Calculated properties

When NaIn₂Br₃ (C2/c) (C2 site ordering, fraction of unlike pairs = 56%) is calculated with GGA-PBEsol (remark: doubtful: it relaxed to a cell whose proportions differ from the given one's by over 8%), the bulk modulus B_0 is 17 GPa.

We ran r²SCAN on Au₄Zn₂Al (I4/mmm) (under biaxial strain of +0.8% in the (001) plane) and found that its calculated VBM–CBM gap is 0.00 eV.

We ran r²SCAN on hexagonal WC (P-6m2) (-1.5% uniaxial strain along [11-20]) and found that its a is 2.911 Å, its c is 2.842 Å, its crystal density is 15.75 g/cm³, its average nearest-neighbour interatomic distance is 2.191 Å, its distance from carbon to the closest atom in its first coordination shell is 2.191 Å and its distance from C to its farthest first-shell neighbor is 2.203 Å. When unstrained WC (P-6m2) is measured, the density is 15.7 g/cm³ (pore-free). When unstrained WC (WC type, P-6m2) is measured, a = 2.9, c = 2.828 Å.

When FeCo₁₀Ni (Pmm2) (under 15 GPa) is calculated with PBEsol+DMFT, the highest long-lived on-site d-electron moment in the paramagnetic (PM) phase is 1.085 Bohr magnetons, the largest equal-time local magnetic moment of any d shell is 2.087 Bohr magnetons and the quasiparticle mass enhancement is 1.901.

We ran GGA-PBEsol on AuAg₂Te₂ (C2/m) and found that its reflectance at 589 nm is 54.24 %, its RI at 589 nm is 2.676, its extinction coefficient at 589 nm is 3.143, its RI at 193 nm is 1.212 and its extinction coefficient at 193 nm is 1.781.

We ran PET-OMat-S (machine-learned potential) on AuSi4P2 (C2/m) and found that its ΔH_f is 0.08 eV atom⁻¹.

We ran HSE on Ta₃W₃Mo₂ (Immm) (uniaxial strain ∥ [001]: +2.4%) and found that its atomic volume is 16.5 Å³/atom.

We ran GGA-PBEsol on Al₅Sb₃Se₃ (Pmm2) and found that its transverse wave speed c_T in a polycrystalline solid is 2.146 km/s and its Debye temperature from elastic constants is 234.0 K.

When CrGa (I4̄m2) is calculated with TASK, the density of electronic states g(E) within roughly 0.4 eV on either side of the Fermi level is 0.349 states/eV per atom and the largest local magnetic moment (spin contribution) is 3.621 Bohr magnetons.

We ran r²SCAN+rVV10 on C₁₄H₂₆PdO₆ (P1̄) and found that its atomic volume is 8.4 Å³/atom.

When ThBi (P6₃/mmc) is calculated with SOGGA11, the Debye temperature from elastic constants is 164.5 K.

When ZrVCu2Sn4 (P4mm) is calculated with HSE12s, the calculated VBM–CBM gap is 0.00 eV.

When Mg2YBiO6 (R3) is calculated with DD-r²SCANH, the calculated lowest direct band-gap energy E_dir is 4.529 eV.

We ran GGA-PBEsol on HfZr₂Mg₃ (I4/mmm) and found that its density of electronic states g(E) within roughly 0.4 eV on either side of the Fermi level is 0.746 states/eV per atom.

We ran HSE on V₄ZnC₂As (P6̄m2) (uniaxial strain ∥ [112̄0]: +1.5%) and found that its calculated VBM–CBM gap is 0.00 eV.

We ran SevenNet-0 (machine-learned potential) on Nb₂Ru₇Co₃ (Pm) and found that its G_Hill is 33.90 GPa, its Hill-averaged Young's modulus is 97.40 GPa, its VRH Poisson's ratio is 0.437, its speed of sound (longitudinal, polycrystalline) is 5.313 km/s, its transverse wave speed c_T in a polycrystalline solid is 1.781 km/s and its Debye temperature from elastic constants is 251.2 K.

When CsDyO₂ (R3̄m) is calculated with r²SCAN (remark: doubtful: the average over energy may be far from the value at the Fermi level itself, and can even change the other way), the density of electronic states g(E) within roughly 0.2 eV on either side of the Fermi level is 1.108 states/eV per atom.

When Fe₂Mo (P6₃/mmc) (+1.5% biaxial strain in (112̄0), no Poisson relaxation) is calculated with GGA-PBEsol (remark: doubtful), the average nearest-neighbour interatomic distance is 2.425 Å, the distance from iron to the closest atom in its first coordination shell is 2.251 Å and the distance from Fe to its farthest first-shell neighbor is 2.385 Å.

When GdY3Cu2O8 (Amm2) (-1% uniaxial strain along [010]) is calculated with r²SCAN, the atomic volume is 12.3 Å³/atom.

We ran GGA-PBEsol on Mg2ZrRh4Ge (P4/mmm) (remark: without LO-TO splitting) and found that its highest phonon wavenumber at q = 0 (without LO–TO splitting) is 350 1/cm.

When Mn₂SiSe₄ (I4̄2m) is calculated with PET-OMat-S (machine-learned potential) (remark: doubtful: it relaxed to a cell whose proportions differ from the given one's by over 8%), the ΔH_f is -0.42 eV atom⁻¹.

When CaRhF₆ (R3̄) is calculated with HSE, the largest local magnetic moment (spin contribution) is 0.799 Bohr magnetons.

When Ba₂BiBr (R3̄m) (under biaxial strain of -1% in the (0001) plane) is calculated with DD-RSH-CAM, the calculated lowest direct band-gap energy E_dir is 1.677 eV.

When Ta2O5 (C2/m) (+2.4% uniaxial strain along [001]) is calculated with DD-r²SCANH, the calculated lowest direct band-gap energy E_dir is 6.195 eV. Experiment gives unstrained Ta2O5 (Amm2) a band gap of 4.0 eV (powder, diffuse reflectance).

When Zn5Se4Te (P3m1) is calculated with SevenNet-l3i5 (machine-learned potential), the G_Hill is 18.57 GPa, the Hill-averaged Young's modulus is 49.82 GPa, the elastic stiffness c11 is 76.51 GPa, the elastic stiffness c12 is 43.49 GPa, the elastic stiffness c13 is 32.89 GPa and the elastic stiffness c33 is 100.7 GPa.

We ran r²SCAN-L on TaNbNi (Fmmm) and found that its density of electronic states g(E) within roughly 0.2 eV on either side of the Fermi level is 1.062 states/eV per atom.

When rock salt plutonium monobismuthide is calculated with MACE-MPA-0 (machine-learned potential), the ΔH_f is -0.45 eV atom⁻¹. Experiment gives it a formation enthalpy of -117 kJ/mol (298 K).

We ran rVV10 on C₆Al₂Cl₁₀N₂S₄ (P1̄) (uniaxial strain ∥ [001]: -2%) and found that its atomic volume is 21.6 Å³/atom. Measurements on unstrained C6Al2Cl10N2S4 (P-1) find a volume of 22.63 Å³/atom (293 K, diffraction).

When quaternary Heusler CrFeCoGe (F-43m) (-0.8% biaxial strain in the (001) plane) is calculated with MACE-MPA-0 (machine-learned potential), the elastic strain energy is 0.333 meV atom⁻¹ and the mean biaxial stress (tension positive) is -0.486 GPa.

When KAgO₂ (Pmmm) is calculated with r²SCAN, the atomic volume is 15.7 Å³/atom.

We ran GGA-PBEsol on Pd₂AlPb₃ (Fmm2) and found that its bulk modulus B_0 is 82 GPa.

When ordered In₀.₅Ga₀.₅Bi (P3m1) is calculated with optB88-vdW, the atomic volume is 37.0 Å³/atom.